First-principles data

Compound	Symmetry	Case	observed	Functional	Result
TiRh₂NiB	#123	-	-	DFT (r2SCAN)	volume 12.6 Å³/atom
In2Ga2PAs3	P3m1	at 2 GPa	-	hybrid DFT (HSE06)	lowest optical phonon frequency at Γ (imaginary shown as negative) 40.08 cm-1
Li3CeBi2	P-3m1	+1.5% biaxial strain in the (10-10) plane	unstrained Li3CeBi2 (P-3m1): volume 23.63 Å³/atom (200 K, diffraction)	HISS	volume 24.7 Å³/atom
MgAl₂SnAs₄	#121	-	-	DFT (r2SCAN)	formation energy from the elements -0.51 eV/atom